Simulation summary

At the r²SCAN level, CaCu2Sn (P63/mmc) shows an electrons per atom (filled shells, Cu 3d) of 9.8, a band centre from the Fermi level (filled shells, Cu 3d) of -3.30 eV, an electrons per atom (filled shells, Sn 5s) of 1.5, a band centre from the Fermi level (filled shells, Sn 5s) of -8.07 eV, an electrons per atom (filled shells, Sn 5p) of 3.9 and a band centre from the Fermi level (filled shells, Sn 5p) of -2.93 eV. At the r²SCAN level, triclinic Ag6Ga2Al (P-1) shows a mean Bader basin volume (Ag) of 17.9 Å³, a mean Bader basin volume (Ga) of 16.0 Å³ and a mean Bader basin volume (Al) of 11.6 Å³. According to r2SCAN+U, rhombohedral CeCoF6 (R-3m) has a nearest neighbours (Co–F) of 2.02 Å and a nearest neighbours (Ce–F) of 2.17 Å. At the r²SCAN level, trigonal CsTc(SO4)2 (P-3) shows a field gradient Vzz (Cs) of 4.90 ×10²¹ V/m², a field gradient's asymmetry (Cs) of 0.09, a quadrupole coupling size (Cs) of 0.406 MHz, a highest NQR line (Cs) of 0.087 MHz, a field gradient Vzz (Tc) of 20.0 ×10²¹ V/m² and a field gradient's asymmetry (Tc) of 0.01. At the r²SCAN level, tetragonal Ni2PtZn (I4/mmm) shows an interband ε2 (3 eV) of 10 and an interband ε2 (5 eV) of 5.6. According to r2SCAN+rVV10 shifted to the HSE06 gap, triclinic Sb4O2S3 (P-1) has a refractive index at long wavelengths of 2.93, an electronic permittivity of 8.60, a refractive index at 589 nm of 3.48, a birefringence at long wavelengths of 0.244, a birefringence at 589 nm of 0.906 and an onset of direct absorption at 1 per μm of 1.37 eV. At the r²SCAN level, Sr2YIrO6 (Fm-3m) shows an interband ε2 (0.5 eV) of 2.0, an interband ε2 (0.75 eV) of 0.39, an interband ε2 (1 eV) of 0.08, an interband ε2 (1.25 eV) of 0.01, an interband ε2 (1.5 eV) of 0.00 and an interband ε2 (2 eV) of 0.26. According to r2SCAN shifted to the HSE06 gap, tetragonal Ba2Ag2TeSF2 (P4mm) has a calculated onset above band gap of 0.06 eV, an onset of direct absorption at 10 per μm of 3.31 eV, a direct absorption at 589 nm of 0.00 per μm and an efficiency of an ideal solar cell 0.5 μm thick by direct absorption of 15.2 %. At the r²SCAN level, orthorhombic LuNiC2 (Amm2) shows a volume of 11 Å³/atom. According to r2SCAN+SOC, orthorhombic Cs2PdH2 (Pnnm) has a valence spin splitting of 0.00 meV, a valence spin splitting coefficient α of 0.00 eV Å, a conduction spin splitting of 0.00 meV and a conduction spin splitting coefficient α of 0.00 eV Å. As measured, ErCu3Fe4O12 (Im-3) has a volume of 9.77 Å³/atom (300 K, diffraction). At the r2SCAN+U level, cubic ErCu3Fe4O12 (Im-3) shows a volume of 10 Å³/atom. At the r²SCAN level, tetragonal LaNi2As2 (P4/nmm) shows an interband ε2 (0.5 eV) of 64, an interband ε2 (0.75 eV) of 46, an interband ε2 (1 eV) of 24, an interband ε2 (1.25 eV) of 19, an interband ε2 (1.5 eV) of 16 and an interband ε2 (2 eV) of 14. According to r²SCAN, rhombohedral Cd2PaVO6 (R3) has a magnetisation of 0.18 T. At the r²SCAN level, monoclinic Y6CP2 (P2_1/c) shows a field gradient Vzz (C) of -0.47 ×10²¹ V/m², a field gradient's asymmetry (C) of 0.94, a field gradient Vzz (P) of -2.37 ×10²¹ V/m² and a field gradient's asymmetry (P) of 0.72. According to r²SCAN, trigonal BiMgIO6 (P312) has a volume of 13 Å³/atom. At the r2SCAN+rVV10 level, triclinic C18H15Cl2N3O2 (P-1) shows a distance to the next valence band of 0.00 eV.